DFT results

Q: What does PET-MAD-S 1.6+D3(BJ) (machine-learned potential) give for O1-NiO2 (space group P-3m1, no. 164) (+1% (0001) biaxial strain)?
A: The average volume per atom is 10.1 Å³ per atom.

Task: estimate the SevenNet-l3i5 (machine-learned potential) result for Ni3Mo2P (space group P6_3/mmc, no. 194) (-0.75% (10-10) biaxial strain).
Answer: average volume per atom 12.0 Å³ per atom

Task: estimate the PBEsol result for Ni3Pd2RuSi3 (space group Amm2, no. 38).
Answer: average volume per atom 12.2 Å³ per atom

Task: estimate the PBE+D3(BJ) result for VWS4 (space group P-6m2, no. 187) (under uniaxial strain of -0.5% in the [1-100] direction).
Answer: average volume per atom 16.9 Å³ per atom

Q: What does PBEsol give for ordered Sn0.25Si0.25Ge0.5 (space group P3m1, no. 156)?
A: The average volume per atom is 24.9 Å³ per atom.

Q: What does PBE+D3 give for ZnNaP (space group P4/nmm, no. 129) (under uniaxial strain of +1.5% in the [001] direction)?
A: The average volume per atom is 18.5 Å³ per atom.

Q: What does LDA give for FeMnGe2 (space group P6/mmm, no. 191)?
A: The average volume per atom is 13.6 Å³ per atom.

Q: What does PET-MAD-S 1.6 (machine-learned potential) give for InS (space group P6_3mc, no. 186)?
A: The average volume per atom is 26.6 Å³ per atom.
In the lab, InS (Pnnm) shows a volume of 23.29 Å³/atom (diffraction).

Task: estimate the CHGNet 0.3.0+D3(BJ) (machine-learned potential) result for Ba5P4 (space group Pnma, no. 62) (remark: doubtful).
Answer: average volume per atom 31.7 Å³ per atom
Experimentally, it has a volume of 32.10 Å³/atom (diffraction).

Q: What does optB86b-vdW give for ordered InTe0.5Se0.5 (space group R3m, no. 160)?
A: The average volume per atom is 32.7 Å³ per atom.

Task: estimate the PBEsol result for Al2BiLaO6 (space group R32, no. 155) (at a pressure of 7.5 GPa).
Answer: average volume per atom 10.4 Å³ per atom

Task: estimate the r2SCAN result for VNbN2 (space group Pmm2, no. 25).
Answer: average volume per atom 9.7 Å³ per atom